With HSE06 hybrid DFT, we obtain for monoclinic ordered Ge0.5Sn0.5Cl2 [#12] a calculated bandgap of 3.25 eV.
Calculations on monoclinic AlInCu2O4 [#12] with DFT (PBE) (remark: without LO-TO splitting) yield a highest optical phonon frequency at Γ of 680 cm-1.
With DFT (PBE), we obtain for cubic WK2Cl6 [#225] a DOS at EF of 1.281 states/eV per atom.
With SevenNet-0 (machine-learned potential), we obtain for rhombohedral SnMg2SiO6 [#146] a formation energy from the elements of -2.38 eV atom⁻¹.
With TPSS, we obtain for trigonal ordered Ge0.25Si0.75O2 [#149] (ordering with P312 symmetry, 38% of pairs unlike) (remark: doubtful: it includes the strain energy of another functional's geometry) a formation energy from the elements of -2.58 eV atom⁻¹.
Calculations on wurtzite GaAs with DFT (PBE) yield a polycrystalline shear modulus in the Voigt-Reuss-Hill approximation of 39.96 GPa, an E_VRH of 98.37 GPa, a C11 of 120.2 GPa, a C12 of 37.97 GPa and a C13 of 23.23 GPa. As measured, GaAs (F-43m) has a shear modulus of 46.6 GPa and a Young's modulus of 117 GPa.
With r2SCAN meta-GGA, we obtain for orthorhombic TaVGe4 [#26] a density ρ of 9.022 g/cc, a mean nearest-neighbour distance of 2.590 Å, a lattice parameter along the a axis of 3.452 Å, a unit cell dimension b of 8.730 Å, a c-axis lattice parameter of 6.382 Å and an avg. NN distance at the Ta site (9 neighbors) of 2.741 Å.
Calculations on tetragonal In2Pt [#140] with r2SCAN meta-GGA yield a C33 of 193.3 GPa, a C44 of 27.07 GPa, an isotropic Poisson ratio (VRH) of 0.343, a longitudinal acoustic velocity (polycrystalline average) of 3.670 km s⁻¹, an aggregate shear-wave velocity VS of 1.793 km s⁻¹ and a ΘD (elastic) of 219.1 K.
Calculations on rhombohedral PdCa4O6 [#167] (-3.6% equibiaxial strain in (0001)) with r2SCAN meta-GGA yield a V/N of 12.1 Å³ per atom.
With SevenNet-l3i5 (machine-learned potential), we obtain for C49-TiSi2 a formation energy from the elements of -0.58 eV atom⁻¹. Experimentally, TiSi2 (Fddd) has a formation enthalpy of -160 kJ/mol (mass spectrometry).
Calculations on CrVO2S2 [Cmmm] with DFT (PBE) yield a V/N of 13.2 Å³ per atom.
With DFT (PBEsol), we obtain for hexagonal MoTaCN [#174] a formation energy from the elements of -0.54 eV atom⁻¹.
With rigid-ion Morse (force field), we obtain for rutile-type ZrO2 [P42/mnm] (+1% biaxial strain in the (001) plane) a strain energy per atom of 3.502 meV atom⁻¹ and an average in-plane stress (σxx + σyy)/2 (tensile > 0) of 4.340 GPa.
With DFT (PBEsol), we obtain for trigonal Al2AsBi [#156] a formation energy from the elements of -0.10 eV atom⁻¹.
Calculations on HfTaV4N6 [P3m1] (-2.4% biaxial strain in the (10-10) plane) with r2SCAN meta-GGA yield a near-Fermi-level density of states (DOS, window half-width ≈ 0.4 eV) of 0.595 states/eV per atom, a strain energy per atom of 10.05 meV atom⁻¹ and an average in-plane stress (σxx + σyy)/2 (tensile > 0) of -6.579 GPa.
Calculations on tetragonal AlTc2 [#139] (uniaxial [001] strain of -2.25%, laterally clamped) with PET-OMAD-S (machine-learned potential) (remark: without LO-TO splitting) yield a highest optical phonon frequency at Γ of 370 cm-1.
Calculations on cubic K2GeBr6 [#225] with DFT (PBE) yield a formation energy from the elements of -1.16 eV atom⁻¹.
With PET-OMat-S (machine-learned potential), we obtain for zinc blende ZnS [#216] a bulk modulus of 69 GPa. Experimentally, it has a bulk modulus of 77.6 GPa (zincblende).
Calculations on hexagonal GaBNAs [#187] with PBE+D3(BJ) yield a formation energy from the elements of 0.20 eV atom⁻¹.
With DFT-LDA, we obtain for monoclinic Ni8CoFe3 [#10] (+1.5% equibiaxial strain in (010)) a near-Fermi-level density of states (DOS, window half-width ≈ 0.4 eV) of 0.885 states/eV per atom, a spin polarization near EF of -47.88 %, a highest spin moment of any atom of 2.714 Bohr magnetons, a strain energy per atom of 4.194 meV atom⁻¹ and an average in-plane stress (σxx + σyy)/2 (tensile > 0) of 4.216 GPa.
Calculations on NbW3S8 [Imm2] (-3% biaxial strain in the (010) plane, other dimensions held) with r2SCAN+D3(BJ) yield a near-Fermi-level density of states (DOS, window half-width ≈ 0.4 eV) of 0.261 states/eV per atom, a strain energy per atom of 32.97 meV atom⁻¹ and an average in-plane stress (σxx + σyy)/2 (tensile > 0) of -10.08 GPa.
With r2SCAN meta-GGA, we obtain for HfSn3Se8 [Pm-3m] a V/N of 25.6 Å³ per atom.
With DFT (PBE), we obtain for rhombohedral GaBSb2 [#160] a V/N of 23.9 Å³ per atom.
With DFT (PBE), we obtain for cristobalite-type BPO4 (-1% equibiaxial strain in (001)) a static k value of 5.0.